PET-OMat-S+D3(BJ) (machine-learned potential) run on VP2S6 in R3 finished: lowest optical phonon frequency at Γ (imaginary shown as negative) = 112.5 cm^-1
DFT (PBEsol) run on Pb3Hf2SnO9 in P3m1, N substituting for O (site 2 of 3), 1 in 18 finished: substitutional energy = 5.18 eV
PBEsol+SOC run on Co2Si3 (0001) in P-3m1, film thickness 4.6 Å (remark: doubtful: it includes the strain energy of another functional's geometry) finished: γ_surf = 1.70 J m⁻²
hybrid DFT (HSE06) run on MoSi5C6 in P3m1, neutral Si vacancy (site 3 of 5), 48-atom cell finished: N(E) within ~0.4 eV of EF = 0.129 states/eV per atom
DFT (PBEsol) run on Ti4InN2S in P-6m2, Tl substituting for In, 1 in 4 finished: N(E) within ~0.4 eV of EF = 0.485 states/eV per atom
WC run on Ti6PdSb in Pm-3 finished: theoretical band gap = 0.00 eV
HSEsol run on Cd3SbBr3 in Pm finished: theoretical maximum bandgap in the neighbourhood of the Fermi energy = 1.308 eV, theoretical energy separation between the highest filled and lowest empty states = 1.308 eV
DFT (PBEsol) run on SmAsTe in Pnma finished: mean atomic volume = 25.6 A^3/atom [measured: volume = 25.89 Å³/atom (293 K, diffraction)]